First-principles data

Crystal, Space group, System, Theory, Remark, Result, experiment
trigonal GaIn₂N₃, #164, ε_biax = -2% in the (0001) plane, DFT (PBEsol), -, elastic strain energy 13.19 meV/atom; ⟨σ∥⟩ (tension positive) -9.264 GPa, -
rhombohedral HfMgN₂, #166, -, r2SCAN meta-GGA, -, unit-cell parameter a 3.173 Å; lattice constant c 15.31 Å; theoretical density 8.616 g/cm3; mean nearest-neighbor separation 2.213 Å; closest interatomic contact involving magnesium 2.272 Å, -
SnSi3, P-4m2, -1.5% uniaxial strain along [100], DFT-LDA, -, computed band gap Eg 0.00 eV, -
rhombohedral Br₆CdSi, #148, -, r2SCAN+D3(BJ)-ATM, without LO-TO splitting, highest phonon wavenumber at q = 0 (without LO–TO splitting) 302 cm-1, -
BiInS3, P21/m, -, r2SCAN meta-GGA, -, average volume per atom 25.8 A^3/atom, -
cubic CMgTi₃, #221, -, r2SCAN meta-GGA, -, "near-Fermi-level density of states (DOS, window half-width ≈ 0.2 eV) 0.556 states/eV per atom; VRH shear modulus G 105.5 GPa; modulus of elasticity (Hill average) 252.8 GPa; elastic stiffness constant C11 297.6 GPa; elastic stiffness constant C12 60.40 GPa; elastic stiffness constant C44 97.60 GPa", -
TaWS4, P-6m2, -, rVV10, -, lowest Γ-point phonon frequency excluding acoustic modes (imaginary reported as negative) 23.56 cm-1, -
tetragonal Ba₂F₂PSbZn₂, #99, -, r2SCAN meta-GGA, doubtful: the gap is so narrow that the bands may be crossed or inverted, computed direct band gap 0.130 eV, -
monoclinic Ga₃NbV₂, #12, -, DFT (PBEsol), -, "near-Fermi-level density of states (DOS, window half-width ≈ 0.2 eV) 0.655 states/eV per atom; VRH shear modulus G 63.29 GPa; modulus of elasticity (Hill average) 168.2 GPa; polycrystalline Poisson's ratio ν (Hill average) 0.329; polycrystalline longitudinal sound velocity 5.642 km/s; polycrystalline shear wave velocity 2.851 km/s", -
trigonal FNa₂O₂Rh, #164, -, DFT (PBEsol), -, static dielectric constant 8.3, -
half-Heusler CuMgSb, -, -, HISS, -, "near-Fermi-level density of states (DOS, window half-width ≈ 0.2 eV) 0.067 states/eV per atom", -
monoclinic ZrS₃ (zirconium trisulfide), #11, -1% strain applied along the [100] axis, GFN1-xTB (tight binding), doubtful: it relaxed to a cell whose proportions differ from the given one's by over 8%, average volume per atom 18.8 A^3/atom, -
tetragonal HgPb₃S₄, #123, -, HISS, -, lowest Γ-point phonon frequency excluding acoustic modes (imaginary reported as negative) -70.01 cm-1, -
zinc-blende gallium arsenide, -, -, GFN1-xTB (tight binding), -, average volume per atom 24.1 A^3/atom, volume = 22.59 Å³/atom (diffraction)
triclinic ordered Si₀.₅Ge₀.₅O₂, #1, ε_biax = +1% in the (100) plane, r2SCAN meta-GGA, -, unit-cell parameter a 4.907 Å; unit cell dimension b 7.466 Å; lattice constant c 7.508 Å; theoretical density 3.446 g/cm3; mean nearest-neighbor separation 1.652 Å; smallest first-neighbour distance of germanium 1.728 Å, -
tetragonal AlAu₆Zr, #123, -, r2SCAN meta-GGA, -, "near-Fermi-level density of states (DOS, window half-width ≈ 0.2 eV) 0.553 states/eV per atom", -
Ga3Al2N4P, R3m, -1% biaxial strain in the (10-10) plane, DFT (PBEsol), without LO-TO splitting, highest phonon wavenumber at q = 0 (without LO–TO splitting) 731 cm-1, -
triclinic CdGa₂N₈P₂Zn₃, #1, -, HSE06 hybrid DFT, -, average volume per atom 11.1 A^3/atom, -
monoclinic Cd₄SeTe₅Zn₂, #8, -, BLYP, doubtful: it includes the strain energy of another functional's geometry, formation energy from the elements -0.53 eV/atom, -
trigonal C₃NbTa₂Ti₃, #156, -, HSE06 hybrid DFT, -, "near-Fermi-level density of states (DOS, window half-width ≈ 0.2 eV) 0.787 states/eV per atom", -
orthorhombic AlGaN₃Sc, #44, -0.75% strain applied along the [010] axis, SCAN+rVV10, -, computed direct band gap 2.499 eV, -
tetragonal Cd₄S₄TeZn, #82, -, mBEEF, -, average volume per atom 26.2 A^3/atom, -
orthorhombic S₃Se₂Sn₄Sr, #44, -, HISS+SOC, -, average volume per atom 26.4 A^3/atom, -
hexagonal Se₂TlY, #194, ε_biax = +2% in the (0001) plane, r2SCAN meta-GGA, -, lowest Γ-point phonon frequency excluding acoustic modes (imaginary reported as negative) 32.55 cm-1; average ε∞ 7.053; orientationally averaged refractive index in the long-wavelength limit 2.656; birefringence Δn (ne − no) 0.101, -